{"formula": "MnFe2Ni3", "sg": "Pmma", "case": "-1.5% uniaxial strain along [001]", "xc": "PET-OMat-S (machine-learned potential)", "volume [Å³ per atom]": 11.4}
{"formula": "CaSrTi2O6", "sg": "P4/mmm", "case": "at 1.5 GPa", "xc": "SevenNet-0 (machine-learned potential)", "volume [Å³ per atom]": 11.9}
{"formula": "2H-WSe2", "sg": "P63/mmc", "xc": "GFN1-xTB (tight binding)", "volume [Å³ per atom]": 18.9, "measured": "volume 20.26 Å³/atom (diffraction)"}
{"formula": "Sr2HfZrO6", "sg": "Pmm2", "case": "at 12 GPa", "xc": "r²SCAN", "remark": "doubtful", "electron band mass [mₑ]": 0.48}